DFT results

Calculations on GaB₃P₄ [Amm2] (ordered Ima2 structure) with GFN1-xTB (tight binding) yield a B_0 of 120 GPa.
With PBE, we obtain for ordered Hf₁.₅Zr₀.₅N [Amm2] (+0.75% isotropic strain within the (100) plane) a V/N of 16 Å3/atom.
Calculations on TaMo [Pm3̄m] (+0.5% isotropic strain within the (111) plane) with PBE yield a lowest optical-branch frequency at the BZ center (negative for an imaginary mode) of 218.0 cm⁻¹.
Calculations on Pt₃Si₇ [Im3̄m] with PBE yield a V/N of 16 Å3/atom.
Calculations on CaFeOs₂C₄ [Cmcm] with PBE yield a ΔE_f of 0.8 eV atom⁻¹.
With PET-OMAD-S (machine-learned potential), we obtain for CdZnO2 [P3m1] (-1.5% biaxial strain in the (0001) plane) a V/N of 14 Å3/atom.
With PBE, we obtain for LaYO₃ [P3m1] (under uniaxial strain of -0.75% in the [11̄00] direction) (remark: doubtful: the k-points may have missed a band edge, or a crossing of bands) a CBM effective mass of 1.02 m_e.
Calculations on Be₂YN₂Cl [P6̄m2] with GW (G0W0@PBE) yield a theoretical band gap of 2.6 eV.
Calculations on VMoN2 [P-6m2] with PBE yield a V/N of 9 Å3/atom.
With r2SCAN, we obtain for HfPtGe₂ [Pmn2₁] (+2% isotropic strain within the (001) plane) a longest Ge–X distance (X = first-shell neighbor) of 2.887 Å and an out-of-plane strain normal to (001) of -2.105 %.
Calculations on HfTi₆C₇ [R3̄m] (-4.5% isotropic strain within the (0001) plane) with PET-OMat-S (machine-learned potential) yield an elastic strain energy of 72.56 meV/atom and an avg. in-plane stress (+ = tension) of -26.39 GPa.
With PBE, we obtain for ordered Ge₀.₃₇₅Si₀.₆₂₅ [P3m1] (-1.5% isotropic strain within the (0001) plane) a theoretical band gap of 0.4 eV.
Calculations on Al3GaSb2As2 [Cmm2] (+2.4% biaxial strain in the (001) plane) with HSE06@PBE yield a theoretical band gap of 0.9 eV.
With WC, we obtain for MoCu [P4/nmm] a density of states within about 0.2 eV of the Fermi energy of 0.572 states/eV per atom and a mean Fermi velocity ⟨v_F⟩ of 4.053 10⁵ m/s.
Experimentally, BaS (Fm-3m) has a refractive index of 2.155 (at 589 nm). Experimentally, BaS (rock-salt, Fm-3m) has an electronic permittivity of 4.64. With PBEsol, we obtain for BaS [F-43m] a relative permittivity ε_r (electronic contribution, averaged over directions) of 3.763, a long-wavelength refractive index n_∞ averaged over polarisation directions of 1.940 and a signed birefringence (n_ε − n_ω) of 0.000.
Calculations on YRh₃C [Pm3̄m] (under uniaxial strain of -1.5% in the [111] direction) with r²SCAN+D3(BJ) (remark: without LO-TO splitting) yield a highest phonon wavenumber at q = 0 (without LO–TO splitting) of 352 cm⁻¹.
With LDA, we obtain for ordered Sn₀.₂₅Si₀.₇₅O₂ [R3m] (P = 5 GPa) a lattice parameter a of 5.331 Å, a unit cell dimension c of 27.12 Å, a mass density of 2.470 g/cm^3, a mean nearest-neighbour distance of 1.608 Å, a minimum first-shell coordination distance d_min of O of 1.567 Å and a longest O–X distance (X = first-shell neighbor) of 1.614 Å.
Calculations on PtNiGeSi [Pm] with PBEsol yield a V/N of 14 Å3/atom.
In the lab, unstrained HfSiO4 (I41/amd) shows a volume of 10.73 Å³/atom (diffraction). Calculations on HfSiO₄ [P2₁] (-1% isotropic strain within the (001) plane) with MACE-MPA-0 (machine-learned potential) yield a V/N of 20 Å3/atom.
Calculations on a sheet of ordered In₀.₇₅Ga₀.₂₅Se₀.₇₅S₀.₂₅ (+0.75% equibiaxial in-plane strain) with HSE06@PBE yield a theoretical band gap of 2.3 eV.
Calculations on KN₃ [P4/mmm] (in the RbN₃ lattice) with LDA yield a theoretical band gap of 3.4 eV.
Calculations on L10 CoNi [P4/mmm] (at 5 GPa) with SevenNet-0 (machine-learned potential) (remark: without LO-TO splitting) yield a highest phonon wavenumber at q = 0 (without LO–TO splitting) of 287 cm⁻¹.
In experiments on NaNbO3 (Pbcm), the formation enthalpy is -2.7277 eV/atom (298 K). Calculations on cubic perovskite NaNbO₃ with PBEsol yield a ΔE_f of -2.6 eV atom⁻¹.
Experiment gives unstrained SnO2 (rutile, P42/mnm) a highest zone-centre phonon of 782 cm⁻¹ (single crystal, B2g, Raman active). Calculations on rutile SnO₂ [P4₂/mnm] (shear strain of +2.4% between the [100] and [001] directions) with PBEsol (remark: without LO-TO splitting) yield a highest phonon wavenumber at q = 0 (without LO–TO splitting) of 733 cm⁻¹.